Calculated properties

Task: estimate the DFT (PBE) result for ordered KTa0.5Nb0.5O3 in P4/mmm, No. 123 (remark: doubtful: it includes the strain energy of another functional's geometry).
Answer: ΔE_f -2.57 eV atom⁻¹

Q: What does WC give for PtNi3Si4 in Cmc21?
A: The mean atomic volume is 12.8 A^3/atom.

Q: What does hybrid DFT (HSE06) give for YLu2ScO6 in R3, No. 146?
A: The theoretical electronic band gap is 5.87 eV.

Q: What does DFT (PBEsol) give for ordered In0.5Al0.5N in I-42d, No. 122 ((001) biaxial strain, ε = +2.4%)?
A: The lattice strain Δd/d_0 of the (001) planes is -3.124 %.

Q: What does DFT-LDA give for Cd5ZnS3Se3 in P3m1, No. 156 (+1% biaxial (0001) strain at constant perpendicular cell length)?
A: The strain-induced change in total energy is 1.783 meV per atom and the average in-plane normal stress (+ tensile, − compressive) is 1.330 GPa.

Task: estimate the SevenNet-0 (machine-learned potential) result for B2 CoFe (at 4.5 GPa).
Answer: mean atomic volume 10.1 A^3/atom
As measured, CoFe (Pm-3m) at ambient pressure has a volume of 11.66 Å³/atom (diffraction).

Task: estimate the DFT (r2SCAN) result for KLaHfTiO6 in F-43m, No. 216 (at 8 GPa) (remark: doubtful).
Answer: hole effective mass m_h* harmonically averaged over directions 1.277 m₀

Q: What does PBE+SOC give for CdMnTe2 in P4/mmm (remark: not the ground state)?
A: The magnetic moment is 1.20 μB per atom.

Q: What does DFT (PBEsol) give for MgSO4 in I-4?
A: The mass density is 1.922 g cm⁻³, the mean NN distance is 1.553 angstrom, the lattice parameter along the a axis is 5.221 angstrom, the unit-cell parameter c is 7.630 angstrom and the mean bond length between the Mg site and its 4 nearest neighbours is 1.933 angstrom.
Measurements on MgSO4 (orthorhombic) find a density of 2.908 g/cm³ (calculated from X-ray cell).

Task: estimate the DFT-LDA result for La2NiSnO6 in P4/mmm, No. 123 (fixed La2NiGeO6 cell).
Answer: density of states within about 0.2 eV of the Fermi energy 0.161 states/eV per atom and spin polarisation in the vicinity of the Fermi level 9.85 %

Task: estimate the PET-OMat-S+D3(BJ) (machine-learned potential) result for ordered In0.5Al0.25Ga0.25Sb0.75As0.25 in Amm2, No. 38.
Answer: Θ_D (elastic) 227.1 K

Task: estimate the DFT (PBE) result for Cu3AsSe2S2 in Cmm2.
Answer: density of states within about 0.2 eV of the Fermi energy 0.298 states/eV per atom

Task: estimate the DFT (PBEsol) result for ordered In0.6Ga0.4P in R3m, No. 160 (uniaxial [11-20] strain of -1.5%).
Answer: strain-induced change in total energy 1.713 meV per atom and applied uniaxial stress (σ > 0 for tension) -1.541 GPa

Q: What does PBE+U give for Er2GdY3Al18 in R3m, No. 160?
A: The ΔE_f is -0.43 eV atom⁻¹.

Q: What does r2SCAN+rVV10 give for FeSbO4 in F222, No. 22 ((100) biaxial strain, ε = +0.8%)?
A: The maximum site-projected spin moment is 3.843 μB.

Q: What does hybrid DFT (HSE06) give for CuSbI4 in P2/m, No. 10?
A: The theoretical direct band gap is 0.872 eV.

Q: What does PET-MAD-S 1.6 (machine-learned potential) give for B4NP3 in R3m, No. 160?
A: The G_H is 141.4 GPa, the aggregate Young's modulus Y (VRH) is 341.0 GPa, the elastic modulus C11 is 352.4 GPa, the elastic modulus C12 is 142.7 GPa, the elastic modulus C13 is 59.93 GPa and the elastic modulus C33 is 514.0 GPa.

Q: What does DFT (PBEsol) give for YAl3O6 in C2/m (remark: doubtful)?
A: The hole effective mass m_h* harmonically averaged over directions is 1.797 m₀.

Task: estimate the DFT (r2SCAN) result for L10 FeNi (+2% biaxial (001) strain at constant perpendicular cell length).
Answer: magnetic moment 1.76 μB per atom
Measurements on unstrained FeNi (alloy, Fm-3m) find a saturation moment per atom of 1.64 μB (magnetic induction).

Q: What does SevenNet-l3i5 (machine-learned potential) give for B1 RbBr ((001) biaxial strain, ε = +1%)?
A: The mean atomic volume is 44.4 A^3/atom.
Experiment gives unstrained RbBr (Fm-3m) a volume of 40.65 Å³/atom (diffraction).

Task: estimate the PET-MAD-S 1.6 (machine-learned potential) result for Ga2AlN3 in Cc, No. 9.
Answer: mean atomic volume 11.1 A^3/atom

Task: estimate the DFT (PBE) result for Sn3N4 in I-43d.
Answer: mean atomic volume 15.3 A^3/atom

Q: What does r2SCAN+rVV10 give for Na4RuPtSb4 in C2/m, No. 12?
A: The ΔE_f is -0.32 eV atom⁻¹.

Q: What does GFN1-xTB (tight binding) give for ordered Mo0.75W0.25S2 in Imm2, No. 44 (remark: doubtful: it relaxed to a cell whose proportions differ from the given one's by over 8%)?
A: The mean atomic volume is 17.6 A^3/atom.

Q: What does DFT (PBEsol) give for Ba2ZrTiO6 in Pmm2 (-1.6% uniaxial strain along [100]) (remark: doubtful)?
A: The hole effective mass m_h* harmonically averaged over directions is 1.226 m₀.

Task: estimate the DFT-LDA result for a nanosheet of HfVS4 (uniaxial strain of +1.6% in the sheet plane, transverse to the shortest primitive vector).
Answer: magnetic moment 0.16 μB per atom

Q: What does DFT (PBEsol) give for Co2PtAl in Pmmm, No. 47?
A: The magnetic moment is 0.61 μB per atom.

Q: What does PET-OMAD-S (machine-learned potential) give for NbMoAs2 in Pmm2, No. 25 ((010) biaxial strain, ε = +1%)?
A: The mean atomic volume is 16.6 A^3/atom.

Task: estimate the hybrid DFT (HSE06) result for MgSc2C2 in P-6m2, No. 187 ((0001) biaxial strain, ε = +0.5%).
Answer: theoretical direct band gap 0.733 eV

Task: estimate the DFT (PBEsol) result for Sc2GaN3 in P-3m1, No. 164 ((0001) biaxial strain, ε = +1%).
Answer: lattice parameter along the a axis 3.155 angstrom, unit-cell parameter c 7.456 angstrom, mass density 5.209 g cm⁻³, mean NN distance 2.195 angstrom, minimum distance from N to its nearest neighbors 2.169 angstrom and maximum distance from N to its first-shell neighbors 2.235 angstrom

Q: What does DFT (r2SCAN) give for CoNiIn2 in P4/mmm, No. 123?
A: The magnetic moment is 0.31 μB per atom.

Task: estimate the DFT-LDA result for zinc-blende ZnS ((111) biaxial strain, ε = +1%).
Answer: theoretical electronic band gap 2.26 eV
As measured, ZnS (sphalerite, F-43m) has a band gap of 3.8 eV (p-type).